Computed values

Within DFT (PBEsol), Cd1 Hg1 S1 Te1(11-20) in P3m1 (t_film = 4.4 Å) is found to have an electron affinity χ of 3.75 eV. Within LAK, a 2D sheet of alpha-tin selenide (3 layers thick) is found to have an electron affinity χ of 3.24 eV. Experiment gives SnSe (orthorhombic (GeS-type, Pnma)) an electron affinity of 4.03 eV ((100) face, photoemission plus optical absorption). monoclinic gallium oxide(110) (t_film = 6.0 Å) was studied in PBE+D3(BJ), where its electron affinity χ equals 4.90 eV. In the lab, Ga2O3 (C2/m) shows an electron affinity of 4 eV. A (11-20) slab of CdHgBeTe3 (cadmium mercury beryllium telluride) in P3m1 (t_film = 8.9 Å) was studied in DFT-LDA, where its electron affinity χ equals 4.30 eV. Within PBE+D3, the (100) surface of Cd2HgF6 in Immm (3.8 Å film) is found to have an electron affinity χ of 4.61 eV. zinc silicon nitride(11-20) in R3m (t_film = 7.7 Å) was studied in DFT (PBE), where its electron affinity χ equals 4.33 eV. Within HSEsol, ordered GeS0.5Se0.5(010) in Cm (t_film = 9.6 Å) is found to have an electron affinity χ of 4.03 eV. The (110) surface of NbN in I41md (7.1 Å film) was studied in rVV10, where its electron affinity χ equals 3.07 eV. Within DFT (PBE), tetragonal hafnium oxide(100) (t_film = 3.6 Å) is found to have an electron affinity χ of 2.25 eV. In the lab, HfO2 (phase not stated) shows an electron affinity of 2.5 eV. Within rev-vdW-DF2, a 2D sheet of Br1 In1 Sb2 Se4 is found to have an electron affinity χ of 4.55 eV. Within DFT (PBE), a (11-20)-oriented film of cadmium silicon phosphide (around 8 Å in thickness, indices relative to the ordered structure's axes, outermost P exchanged for As) is found to have an electron affinity χ of 4.50 eV. The (110) surface of BaSrO2 in P4/mmm (10.9 Å film) was studied in optB88-vdW, where its electron affinity χ equals 1.47 eV. Within PW91, ordered Ge0.25Si0.75(11-20) in R3m (H-capped slab of thickness 3.9 Å) is found to have an electron affinity χ of 2.97 eV. Within r²SCAN+rVV10, a sheet of TiSnS4 in C2/m (1 layer) is found to have an electron affinity χ of 6.36 eV. Within DFT (PBEsol), a (010) slab of BaAg2SnS4 (barium silver tin sulfide) in I222 (t_film = 3.6 Å) is found to have an electron affinity χ of 3.81 eV. Within PBE+D3, orthorhombic magnesium germanium nitride(010) (t_film = 16.6 Å) is found to have an electron affinity χ of 2.98 eV.